First-principles data

HSE06@PBE gives W2MoO9 in #65 (biaxially strained by -3% in the (001) plane) a calculated energy gap of 1.88 eV.
r2SCAN meta-GGA predicts that Ge3Sn in #11 has a DOS within ~0.2 eV of EF of 0.086 states/eV per atom.
As measured, Lu2O3 (I213) has a volume of 13.94 Å³/atom (diffraction). MACE-MPA-0 (machine-learned potential) predicts that Lu2O3 in #191 has a cell volume per atom of 17.2 Å³/atom.
HSE06 hybrid DFT predicts that 2H-CuInO2 (+3% axial strain along [0001] at fixed cross-section) has a calculated lowest direct band-gap energy E_dir of 2.383 eV.
DFT (PBE) gives MoNbN2 in #141 (remark: doubtful: it includes the strain energy of another functional's geometry) a total energy with respect to the P-6m2 structure of 85.10 meV atom⁻¹.
PBE+D3(BJ) predicts that W2MoReS8 in #25 (uniaxial [100] strain of +0.75%) has a d_max from Re to its first coordination shell of 2.406 angstrom and an average transverse strain of -0.159 %.
DFT (PBEsol) predicts that Ca2Ag3Ga3 in #6 (biaxially strained by -3% in the (010) plane) has a DOS within ~0.2 eV of EF of 0.469 states/eV per atom.
As measured, unstrained Cu2O (cubic, Pn-3m) has a = 4.26 Å and a density of 6 g/cm³. DFT (PBEsol) predicts that Cu2O in Pn-3m (-1.5% uniaxial strain along [111]) has a cell parameter a of 4.248 angstrom, a density of 6.200 g cm⁻³, a mean nearest-neighbour distance of 1.839 angstrom, a shortest O–X distance (X in the first shell) of 1.839 angstrom, a d_max from O to its first coordination shell of 1.840 angstrom and an average transverse strain of 0.724 %.
DFT (PBE) predicts that Mg2PtPd in #225 has a cell volume per atom of 16.0 Å³/atom.
PET-MAD-S 1.6 (machine-learned potential) predicts that La4SbAs3 in #221 (remark: without LO-TO splitting) has a highest Γ-point phonon frequency of 164 cm-1.
DFT (PBE) predicts that Au6InSn in #123 (remark: doubtful) has a c of 8.525 angstrom.
HSE06@PBE predicts that GeSi11 in #8 (biaxially strained by +3.6% in the (001) plane) has a calculated energy gap of 0.66 eV.
rVV10 gives Na6SbBi in #187 (uniaxial [1-100] strain of +0.5%) a calculated energy gap of 0.00 eV.
revPBE gives Ni3AgCu2Sn2 in #25 an E_form of 0.04 eV/atom.
rSCAN gives CrFePtAu in #25 a DOS within ~0.4 eV of EF of 0.571 states/eV per atom and a maximum spin magnetic moment on a single atom of 3.600 μB.
DFT-LDA predicts that SbTaS4 in #8 has a frequency of the lowest Γ-point optical mode (negative values denote imaginary frequencies) of 46.07 cm-1.